Computed values

When Fe2TiO4 (Fd-3m) is measured, the volume is 11.14 Å³/atom (diffraction).
Q: What does LDA give for ferrous orthotitanate [Fd$\bar{3}$m]?
A: The V/N is 10.2 Å3/atom.